DFT results

With WC, we obtain for the (100) surface of ordered Zr0.5Ti0.5Si [Pmn21, no. 31] (5.6 Å thick layer) a work function φ of 3.94 eV. With PW91, we obtain for the (10-10) surface of MoP [P63/mmc] (8.3 Å film) a work function φ of 4.79 eV. Calculations on the (010) surface of CoAuSi2 [Pmn21] (16.4 Å film) with PW91 yield a work function φ of 4.65 eV. Calculations on a nanosheet of MoReSe4 [Cm, no. 8] (1 layer thick) with PBE+D3(BJ) yield a work function φ of 4.31 eV. With DFT-r2SCAN, we obtain for the (0001) surface of Zr3N2 [R-3c, no. 167] (5.2 Å thick layer) a work function φ of 4.56 eV. Calculations on a (001) thin film of scandium antimonide (ScSb) (about 12 Å thick, with yttrium in place of the outermost scandium) with DFT-PBEsol yield a work function φ of 4.02 eV. Calculations on a nanosheet of NbW3Te3SSe4 with DFT-r2SCAN (remark: doubtful) yield a work function φ of 5.08 eV. When InP (F-43m) is measured, the work function is 4.65 eV ((110) face). Calculations on the (110) surface of B1 indium phosphide (3.9 Å thick layer) with rev-vdW-DF2 yield a work function φ of 4.93 eV.